Substitutional B in C (carbon) (Fmmm) (1-in-48 replacement) was studied in rVV10, where its calculated energy separation between the highest filled and lowest empty states equals 0.000 eV.

Within PET-MAD-S 1.6 (machine-learned potential), Pb<sub>6</sub>Se<sub>2</sub>STe<sub>3</sub> (Cm) is found to have a VRH shear modulus G of 21.84 GPa, an isotropic Young's modulus in the Voigt–Reuss–Hill (VRH) scheme of 55.98 GPa, a largest normal-mode wavenumber at the simulation cell's Brillouin-zone center of 168.2 cm-1, a formation energy referenced to the Cm phases of Pb<sub>2</sub>SeTe and Pb<sub>2</sub>STe of -0.736 meV per atom, a VRH Poisson's ratio of 0.281 and a polycrystalline P-wave velocity of 3.015 km s⁻¹.

Br substituting for S (site 2 of 2) in Hg<sub>6</sub>S<sub>2</sub>Se<sub>3</sub>Te (P3m1) (1-in-8 replacement) was studied in DFT-LDA, where its lattice parameter a equals 4.306 Å, its c equals 20.93 Å, its average distance from the impurity site to the 4 nearest atoms equals 2.908 Å and its change in average atomic volume equals 1.497 %.

Within r²SCAN, MgGe3O4 (Amm2) is found to have a calculated electronic band gap of 1.63 eV.

Within AM05, Nb substituting for Zr (site 2 of 2) in Zr<sub>3</sub>SiO<sub>8</sub> (Cmmm) (1-in-6 replacement) is found to have a total spin magnetic moment of the cell of 1 Bohr magnetons and a largest single-site spin moment (m<sub>max</sub>) of 0.387 Bohr magnetons.

Within GGA-PBE, a neutral O vacancy defect (site 1 of 3) in beta-trilithium phosphate (32-atom cell, μ<sub>i</sub> = μ<sub>i</sub>(pure element)) is found to have an energy of formation of 5.11 eV.

An isolated sheet of BN (boron nitride) (Fmm2) (N = 2 layers) was studied in DFT-LDA, where its ionization energy equals 6.00 eV.

A neutral Ge vacancy defect in a sheet of GeS<sub>2</sub> (germanium(IV) sulfide) (36 atoms/cell) was studied in PBE+D3(BJ), where its total spin magnetic moment of the cell equals 4 Bohr magnetons and its largest single-site spin moment (m<sub>max</sub>) equals 0.628 Bohr magnetons.

Within GGA-PBEsol, tetragonal lead titanium oxide (P4mm) is found to have an atomic volume of 12.6 Å³/atom. Experiment gives PbTiO3 (P4mm) a volume of 12.68 Å³/atom (298 K, diffraction).

A (110)-oriented surface of NbP (niobium phosphide) (I4<sub>1</sub>md) (slab thickness = 7.0 Å) was studied in GGA-PBEsol, where its workfunction equals 4.00 eV.

SnO2 (P6222) was studied in WC, where its atomic volume equals 22.6 Å³/atom. Measurements on SnO2 (P42/mnm) find a volume of 11.91 Å³/atom (diffraction).

Ag<sub>3</sub>Au<sub>3</sub>In<sub>2</sub> (Pmm2) was studied in PW91, where its density of electronic states g(E) within roughly 0.4 eV on either side of the Fermi level equals 0.272 states/eV per atom.